We ran PBEsol on TiV3Mn8 [P-4m2] and found that its atomic volume is 11.6 Å³/atom.

We ran LDA on stannous bromide [Pnma] (-1.5% strain applied along the [001] axis) and found that its atomic volume is 28.7 Å³/atom.

We ran PBEsol on ilmenite NiTiO3 [R-3] (+1% uniaxial strain along [0001]) and found that its atomic volume is 9.8 Å³/atom. In experiments on unstrained NiTiO3 (R-3), the volume is 10.11 Å³/atom (diffraction).

We ran PBEsol on Fe5Co2Pd [R3m] and found that its atomic volume is 11.6 Å³/atom.

When Bi4As2Se3 [P-3m1] (-1.5% strain applied along the [1-100] axis) is calculated with rev-vdW-DF2, the atomic volume is 28.0 Å³/atom.

When PbAs [P-3m1] is calculated with rev-vdW-DF2, the atomic volume is 30.3 Å³/atom.

When Ge4Se5S [C2/m] is calculated with MACE-MPA-0 (machine-learned potential) (remark: doubtful: it relaxed to a cell whose proportions differ from the given one's by over 8%), the atomic volume is 23.8 Å³/atom.

We ran PET-OMAD-S (machine-learned potential) on V2InN [R3m] and found that its atomic volume is 12.9 Å³/atom.

When Mo3VS7Te [Pm] is calculated with r2SCAN+D3(BJ), the atomic volume is 18.5 Å³/atom.

We ran PET-OMAD-S (machine-learned potential) on In5C3N [P63mc] (-0.75% biaxial strain in the (10-10) plane) and found that its atomic volume is 16.5 Å³/atom.

When Ba2RhZnSe6 [Fm-3m] is calculated with SOGGA11 (remark: doubtful), the atomic volume is 25.1 Å³/atom.

We ran CHGNet 0.3.0 (machine-learned potential) on ZnN6 [C2] ((010) biaxial strain, ε = +1.6%) and found that its atomic volume is 15.6 Å³/atom.

We ran PBEsol on Sc4In2GaN7 [I4mm] (+1.6% strain applied along the [001] axis) and found that its atomic volume is 11.5 Å³/atom.

When Cu3Pd3In2SnSb [Pm] (+1% biaxial strain in the (001) plane) is calculated with PBEsol, the atomic volume is 17.8 Å³/atom.

When Ag2CuSiO4 [I-4] is calculated with r²SCAN, the atomic volume is 12.9 Å³/atom.

When PtCo3Al [Imm2] is calculated with optPBE-vdW, the atomic volume is 12.5 Å³/atom.

When CABB [Fm-3m] (pressure: 1.5 GPa) is calculated with r2SCAN+D3(BJ), the atomic volume is 34.0 Å³/atom.

When Ti2Co4CuRh [P4/mmm] (pressure: 5 GPa) is calculated with PBEsol, the atomic volume is 11.4 Å³/atom.

When Ti6TeS [Pm] is calculated with PET-OMat-S (machine-learned potential), the atomic volume is 16.9 Å³/atom.

We ran LDA on Cu2HgSiS2Se2 [Fmm2] and found that its atomic volume is 19.8 Å³/atom.

We ran PBEsol on Ru2NiCuAl2 [P4mm] (pressure: 20 GPa) and found that its atomic volume is 11.5 Å³/atom.

When V3Pb [Cmcm] is calculated with PBEsol, the atomic volume is 15.6 Å³/atom. In the lab, V3Pb (Pm-3n) shows a volume of 15.04 Å³/atom (diffraction).

When černýite (CCdTS) is calculated with MACE-MPA-0+D3(BJ) (machine-learned potential), the atomic volume is 20.8 Å³/atom.

When GeSbSe [C2/m] is calculated with r2SCAN+D3(BJ), the atomic volume is 28.3 Å³/atom.

When Y3CuS6 [P-1] is calculated with PBEsol, the atomic volume is 21.2 Å³/atom.

When Ge2Si3 [Imma] ((010) biaxial strain, ε = -2%) is calculated with Tersoff (force field), the atomic volume is 20.4 Å³/atom.

We ran GFN1-xTB (tight binding) on Ge3Si3C2 [Pmm2] (-1.2% uniaxial strain along [001]) and found that its atomic volume is 17.1 Å³/atom.

We ran PBEsol on calcium orthostannate [I4/mmm] and found that its atomic volume is 13.7 Å³/atom. Experiment gives Ca2SnO4 (Pbam) a volume of 13.02 Å³/atom (diffraction).

We ran PET-OMat-S (machine-learned potential) on Hf2CrMoN2 [Amm2] and found that its atomic volume is 13.2 Å³/atom.

When C4H20Cl6Ir2O6 [P-1] (+3% strain applied along the [100] axis) is calculated with HSE06+D3, the atomic volume is 11.3 Å³/atom.

When Pt2TaTe6 [C2/m] is calculated with r2SCAN+rVV10, the atomic volume is 27.6 Å³/atom.

We ran CHGNet 0.3.0 (machine-learned potential) on Co2C [Pnnm] and found that its atomic volume is 9.2 Å³/atom. Experimentally, Co2C (Pnnm) has a volume of 9.38 Å³/atom (diffraction).